formula, space group, system, functional, volume [Å3/atom], measured
Ga₃P₂Sb, "Imm2, No. 44", -, PBE+D3(BJ), 23.0, -
hexagonal Ag2O, P-3m1, -, LDA, 13.4, Ag2O (Pn-3m): volume 17.98 Å³/atom (diffraction)
B₂NP, "P3m1, No. 156", +0.5% [11̄00] uniaxial strain, LDA, 8.6, -
copper(I) orthovanadate, "I4̄2m, No. 121", -, PBEsol, 11.3, -
thallium hafnium tin fluoride Tl₄HfSnF₁₂, "P3̄m1, No. 164", -, r2SCAN+rVV10, 16.4, -
Hf₃Zr₂O₄N, "R3m, No. 160", -, SevenNet-l3i5 (machine-learned potential), 12.3, -
wurtzite zinc monoselenide, "P6₃mc, No. 186", "biaxial ε_∥ = +3%, (0001) plane", r2SCAN, 23.6, unstrained ZnSe (P63mc): volume 22.39 Å³/atom (diffraction)
tin germanide SnGe, "P6₃mc, No. 186", -, PBEsol, 28.5, -
Ag3Cu2In, P-6m2, +3% biaxial strain in the (0001) plane, PET-OMat-S (machine-learned potential), 17.4, -
TiNi2Zn, Fm-3m, -, LAK, 12.9, -
Pb₄ZnS₄Se, "Cm, No. 8", -, PET-OMat-S (machine-learned potential), 27.8, -
D022 NbPd₃, -, -, PET-OMat-S (machine-learned potential), 15.7, volume 14.90 Å³/atom (diffraction)
coloradoite (mercury(II) telluride), -, -, PET-OMAD-S (machine-learned potential), 34.7, volume 34.01 Å³/atom (diffraction)
Nd2NiPtO6, P21/c, -, PBE+U, 12.4, -
1T-stannic sulfide, -, -1% [11̄00] uniaxial strain, r2SCAN+D3(BJ), 22.8, -
magnesium mercury telluride Mg₂HgTe₃, "Imm2, No. 44", -, PET-OMat-S (machine-learned potential), 35.3, -
molybdenum monophosphide, "P6₃/mmc, No. 194", NiAs-type before relaxation, PBEsol, 14.2, MoP (P-6m2): volume 14.35 Å³/atom (diffraction)
copper gallium selenide CuGa₅Se₈, "P4̄2m, No. 111", -3.6% [110] uniaxial strain, PET-MAD-S 1.6 (machine-learned potential), 23.5, -
Y₃GeN₃O₂, "Fmm2, No. 42", -, PBEsol, 12.3, -
Mg₃Cd₄SeTe₆, "Cm, No. 8", "biaxial ε_∥ = +1%, (001) plane", PET-OMat-S (machine-learned potential), 34.8, -
Al3B5N8, Imm2, at 1.5 GPa, PBE+D3(BJ), 8.7, -
magnesium tin oxide MgSn₃O₄, "Cm, No. 8", -, rev-vdW-DF2, 15.9, -
Fe₄Ni intermetallic, "C2/m, No. 12", "biaxial ε_∥ = -1.5%, (100) plane", PBE, 11.4, -
GaYBN3, P3m1, -, MACE-MPA-0 (machine-learned potential), 11.8, -
cesium hexafluorotitanate(IV), "P3̄m1, No. 164", -, WC, 18.0, "volume 18.59 Å³/atom (295 K, diffraction)"
tungsten molybdenum telluride WMoTe₄, "P6̄m2, No. 187", -, rev-vdW-DF2, 25.4, -
lithium scandium selenide LiScSe₂, "Imma, No. 74", -, SevenNet-l3i5+D3(BJ) (machine-learned potential), 19.6, -
klockmannite cupric selenide, -, at a pressure of 10 GPa, PET-OMAD-S (machine-learned potential), 17.5, CuSe (P63/mmc) at ambient pressure: volume 19.31 Å³/atom (diffraction)
Cs₂Pb₂Cl₃Br₃, "P4mm, No. 99", -, PET-OMAD-S (machine-learned potential), 38.4, -
tungsten molybdenum oxide W₂MoO₉, "P3̄m1, No. 164", "biaxial ε_∥ = -0.75%, (0001) plane", PET-MAD-S 1.6 (machine-learned potential), 13.6, -
NbVO4, I41md, -, PBEsol, 10.8, -
Hf₅CN₄, "R3̄m, No. 166", -, PET-MAD-S 1.6 (machine-learned potential), 11.8, -